Calculated properties

* ZnSiPBi [R3m, no. 160]: PBE+SOC density of states at the Fermi level 0.649 states/eV per atom, mean Fermi velocity 4.779 10⁵ m/s
* Nb2O5 [P2/m, no. 10]: PBE0@PBE calculated smallest direct gap 4.894 eV; vs lab value: Nb2O5 (orthorhombic T-phase, Pbam): band gap = 3.42 eV (powder, UV-vis spectroscopy)
* HfTi6C7 [R-3m, no. 166], pressurized to 8 GPa: GFN1-xTB (tight binding) volume 9.8 Å³/atom
* GaAl5As6 [Pmm2, no. 25]: PBEsol volume 22.9 Å³/atom